DFT results

YLuS3 [No. 63], neutral Lu_i defect, calculated in a cell of 30 atoms; SOGGA; calculated maximum bandgap in the neighbourhood of the Fermi energy: 0.655 eV; calculated ε(lowest unoccupied) − ε(highest occupied): 0.000 eV
MgCu2In [No. 194], (10-10) slab, 11.3 Å thick film; r2SCAN meta-GGA; ⟨dNN⟩: 2.544 Å; extent of the slab's atomic coordinates along the surface normal: 9.729 Å; shortest interatomic distance d_min: 2.365 Å
Mg2RhBiO6 [No. 146], neutral Mg_i defect, calculated in a cell of 40 atoms; DFT (PBEsol); DOS within ~0.4 eV of EF: 0.298 states/eV per atom
Mo3Cr13 [Amm2]; r2SCAN+rVV10; DOS within ~0.4 eV of EF: 0.718 states/eV per atom
Si3C [No. 164], neutral C_Si defect (next to 3 C), Si-rich environment, 32 atoms per supercell; HSE06 hybrid DFT (remark: doubtful: it includes the strain energy of another functional's geometry); defect formation energy: 4.05 eV
Nb15Rh [Pm-3m], Sc substituting for Nb (site 4 of 4), 1 in 30; r2SCAN+SOC (remark: doubtful: it includes the strain energy of another functional's geometry); ΔE_sub: 0.59 eV
Ca3MgO4 [No. 123], N_O defect (next to 6 Ca), 1-in-16 replacement; HLE17; total magnetic moment per cell: 1 μ_B; largest single-site spin moment (m_max): 0.640 μ_B
Sc4Pd2NiZn [No. 166], (11-20) slab, 9.2 Å thick film; DFT (PBEsol); γ_surf: 1.34 J m-2
Mg2WRh3 [P4/mmm], neutral Mg vacancy, 24-atom cell; r2SCAN meta-GGA; mean outward displacement of first-shell atoms from the defect site: -0.061 Å; maximum host-atom displacement: 0.144 Å
Ti2Si [I4/mcm], Ge substituting for Si, 1 in 8; HSE06 hybrid DFT; DOS within ~0.4 eV of EF: 0.363 states/eV per atom
CaCu6Al6 [No. 12]; r2SCAN meta-GGA; DOS within ~0.4 eV of EF: 0.266 states/eV per atom
CsRbTeF6 [No. 143], neutral Li_i defect, 27-atom simulation cell, with respect to the elemental phases; mBEEF (remark: doubtful: it includes the strain energy of another functional's geometry); defect formation energy: -1.15 eV
GaAl2P3 [No. 4], Hg_Ga defect, 1-in-4 replacement; r2SCAN meta-GGA; lattice parameter along the a axis: 3.848 Å; lattice constant b: 6.406 Å; c: 10.31 Å; mean dopant-site bond length (CN = 4): 2.513 Å; volumetric strain based on volume per atom: 1.652 %
Zn12Sb5As3O24 [No. 1]; DFT (PBEsol); formation enthalpy: -1.38 eV atom⁻¹
ordered AlAs0.6Sb0.4 [No. 8]; r2SCAN meta-GGA (remark: doubtful: two programs disagree under PBEsol); reciprocal of the direction-averaged inverse hole effective mass: 0.358 m_0
Sc2NiIn2Sn4 [No. 65], (1 0 0) slab, 8.5 Å thick film; N12; calculated energy band gap: 0.00 eV
rhombohedral ScF3 [No. 167], neutral F_i defect, calculated in a cell of 32 atoms; DD-RSH-CAM (remark: doubtful); calculated maximum bandgap in the neighbourhood of the Fermi energy: 8.485 eV
Ag5Cu [No. 38]; MEAM (force field); Voigt–Reuss–Hill shear modulus: 34.10 GPa; modulus of elasticity (Hill average): 93.26 GPa; ν_VRH: 0.367; speed of sound (longitudinal, polycrystalline): 3.956 km/s; transverse sound velocity vt of the polycrystalline aggregate: 1.811 km/s; Debye temperature (elastic): 240.9 K
LaY4P5 [No. 71], (0 1 0) slab, 11.4 Å thick film; EV93; E_vac − EF: 3.39 eV
LiO [P-6m2], (11-20) surface, 6.2 Å film; HSE06 hybrid DFT; calculated lowest direct bandgap: 3.902 eV; vs experiment: bulk LiO (P63/mmc): optical gap 3.0 eV (powder, 295 K, UV/Vis diffuse reflectance)
Ca3CuIn3Si2 [P-62m]; PET-OMat-S (machine-learned potential); Voigt–Reuss–Hill shear modulus: 36.58 GPa; modulus of elasticity (Hill average): 88.62 GPa; elastic stiffness coefficient c11: 96.31 GPa; elastic stiffness coefficient c12: 26.76 GPa; elastic stiffness coefficient c13: 30.62 GPa; elastic stiffness coefficient c33: 92.02 GPa
Ti2ZnGe3 [No. 38], (0 1 0) slab, 3.7 Å thick film; PET-OMat-S (machine-learned potential); γ_surf: 1.44 J m-2
Pt5Cu [No. 12]; MEAM (force field) (remark: without LO-TO splitting); highest optical phonon frequency at Γ: 192 cm-1
Mo2Si3C5 [No. 8], neutral v_Mo defect, 30-atom simulation cell, with respect to the elemental phases; PET-MAD-S 1.6 (machine-learned potential); defect formation energy: 1.42 eV